Simulation summary

- GdN (space group Fm-3m): rVV10 volume 15.7 A^3/atom; vs observed: volume = 15.62 Å³/atom (diffraction)
- tetragonal ThOS (thorium oxide sulfide) (space group P4/nmm, no. 129): r2SCAN0 E_f -3.49 eV/atom
- manganese(II) aluminate spinel: r2SCAN+D3 (remark: D3 may have made this false; in its own antiferromagnetic order) total magnetic moment per atom 0.00 μB/atom
- chalcopyrite copper iron disulfide: revPBE volume 18.5 A^3/atom; vs observed: volume = 18.22 Å³/atom (diffraction)
- chalcopyrite cadmium tin diarsenide: PBE0 E_f -0.19 eV/atom; vs observed: formation enthalpy = -60.7 kJ/mol, or -0.157 eV/atom
- ZnAl2O4 spinel (space group Fd-3m): HSE06 (remark: without LO-TO splitting) top zone-centre optical mode 785 cm-1; vs observed: highest zone-centre phonon = 758 cm⁻¹ (single crystal, Raman)
- CsCl-type thallous iodide: vdW-DF3-opt2 E_f -0.62 eV/atom; vs observed: TlI (Cmcm): formation enthalpy = -123.8 kJ/mol (298 K)
- cubic PdH (palladium monohydride) (space group Fm-3m, no. 225): OFR2 E_f -0.08 eV/atom
- cubic Dy2O3 (dysprosium(III) oxide) (space group Ia-3, no. 206): RPBE volume 15.6 A^3/atom; vs observed: volume = 15.01 Å³/atom (diffraction)
- orthorhombic strontium metaplumbate: HSE06+D3 theoretical smallest direct gap 1.56 eV; vs observed: band gap = 1.76 eV (optical)
- cubic dimagnesium silicide: LAK (remark: without LO-TO splitting) top zone-centre optical mode 294 cm-1; vs observed: highest zone-centre phonon = 266.9 cm⁻¹ (300 K, infrared-active TO mode)
- FeB-type manganese monoboride (space group Pnma, no. 62): PBEsol cell length a 5.364 Å, cell parameter along the b axis 2.963 Å, c 4.069 Å; vs observed: a = 5.58, b = 2.98, c = 4.15 Å (room-temperature XRD, on the paper's own axes)
- EuCd2P2 (space group P-3m1): LAK total magnetic moment per atom 1.40 μB/atom; vs observed: saturation moment per atom = 1.38 μB (trigonal CaAl2Si2-type, 1.8 K, magnetometry)
- monoclinic Mn2Al3Si3O11(OH)3 (space group P21/m, no. 11): HSEsol bulk modulus 150 GPa
- rhombohedral Th3N4 (trithorium tetranitride) (space group R-3m, no. 166): revPBE volume 17.3 A^3/atom; vs observed: volume = 16.94 Å³/atom (diffraction)
- tetragonal sodium tetrahydridoborate (space group P42/nmc, no. 137): r2SCAN+rVV10 (remark: in the model cell's axes, which needn't be the real crystal's) stiffness matrix element C11 48.2 GPa, stiffness matrix element C12 9.1 GPa, stiffness matrix element C13 12.0 GPa, stiffness matrix element C33 53.8 GPa, stiffness matrix element C44 10.1 GPa, stiffness matrix element C66 10.8 GPa